Simulation summary

## Y6AgS4 (space group C2/m, #12)
r²SCAN results
K_0: 79 GPa

## AgGaSeS(110) slab (space group Cc, #9)
r²SCAN+rVV10 results
χ (semilocal DFT): 4.52 eV
semi-local DFT ionization potential (IP): 5.73 eV

## ScTi4N5(31-2) slab (space group C2/m, #12)
r²SCAN results
surface energy: 1.48 J/m^2

## Zr5Sn3 (space group P6_3/mcm, #193)
r²SCAN+rVV10 results
ρ: 7.46 g cm⁻³
formation energy with respect to competing phases: -29 meV per atom
E_coh per atom: 5.67 eV atom⁻¹
electronic DOS g(E_F): 0.48 per eV per atom

## BiAl7Si16O42(O2)3 (space group P1, #1)
HSE06 results
calculated VBM–CBM gap: 3.57 eV

## GaS (space group R-3m)
rev-vdW-DF2 results
calculated VBM–CBM gap: 1.33 eV
measured: GaS (3-layer polytype, R-3m): band gap = 2.55 eV (film, room-temperature photoluminescence)

## Ca3SnSe4(111) slab (space group P4/mmm, #123)
r²SCAN+rVV10 results
surface energy: 0.55 J/m^2

## Hf3TaO (space group Pm-3m, #221)
r²SCAN results
heat of formation: -1.08 eV atom⁻¹

## Sr3Sn5 (space group Cmcm), interstitial N
r²SCAN results
binding energy E_b of one inserted N atom: -0.33 eV
change in cell volume induced by one extra nitrogen atom: 12.5 Å3
change in total magnetization of the cell upon insertion of one N atom: 0.00 μ_B

## Sc4As3S(201) slab (space group Cmmm, #65)
r²SCAN+rVV10 results
work function Φ: 3.72 eV

## Be8Cd8Sn16BiP31 (space group P1), (110) surface
r²SCAN results
surface energy: 0.78 J/m^2

## InGa2As3(101) slab (space group Cc, #9)
r²SCAN+rVV10 results
surface energy: 0.78 J/m^2